First-principles data

* Mn6AlSi in Pm-3: DFT-PBE enthalpy of formation -0.18 eV atom⁻¹
* orthorhombic Ti$_3$MoN$_2$ in Imm2: DFT-PBEsol (remark: doubtful: it includes the strain energy of another functional's geometry) enthalpy of formation -1.22 eV atom⁻¹
* tetragonal CaMnO$_3$: DFT-r2SCAN (remark: doubtful: it includes the strain energy of another functional's geometry) enthalpy of formation -2.61 eV atom⁻¹ [lab value: CaMnO3 (Pnma): formation enthalpy = -1238 kJ/mol, or -2.566 eV/atom (powder)]
* tetragonal MgCuPCl in I$\bar{4}$m2: MACE-MPA-0 (machine-learned potential) enthalpy of formation -0.57 eV atom⁻¹
* orthorhombic ordered InTe$_{0.5}$S$_{0.5}$ in Fmmm: PET-MAD-S 1.6 (machine-learned potential) enthalpy of formation -0.47 eV atom⁻¹
* trigonal AgTi$_3$Se$_6$ in P$\bar{3}$m1: vdW-DF-cx (remark: doubtful: it includes the strain energy of another functional's geometry) enthalpy of formation -0.99 eV atom⁻¹
* WC-type MoN in P-6m2: PET-OMAD-S (machine-learned potential) enthalpy of formation -0.53 eV atom⁻¹ [lab value: MoN (phase not stated): formation enthalpy = -70 kJ/mol]
* rhombohedral NaNbS$_3$ in R3c: DFT-PBE enthalpy of formation -0.91 eV atom⁻¹
* Zr2CrB2 in P4/mbm: PET-OMat-S (machine-learned potential) (remark: not the ground state) enthalpy of formation -0.50 eV atom⁻¹
* monoclinic Mg$_2$CdZnO$_4$ in Pm: SevenNet-l3i5 (machine-learned potential) enthalpy of formation -1.90 eV atom⁻¹
* tetragonal Rb$_6$O$_2$ClI in P4/mmm: DFT-PBE enthalpy of formation -1.28 eV atom⁻¹
* ZrSSe in P-3m1: DFT (LDA) (remark: doubtful: it includes the strain energy of another functional's geometry) enthalpy of formation -1.52 eV atom⁻¹
* monoclinic Ni$_3$Cu$_3$InBi in Pm: DFT-PBE (remark: doubtful: it includes the strain energy of another functional's geometry) enthalpy of formation 0.08 eV atom⁻¹
* trigonal InSc$_2$AlN$_4$ in P3m1: DFT-PBE enthalpy of formation -1.09 eV atom⁻¹
* monoclinic ordered Sn$_{0.25}$Ge$_{0.75}$Te in Cm: TPSS (remark: doubtful: it includes the strain energy of another functional's geometry) enthalpy of formation -0.14 eV atom⁻¹
* rhombohedral MoSTe in R3m: PBE+D3(BJ) enthalpy of formation -0.47 eV atom⁻¹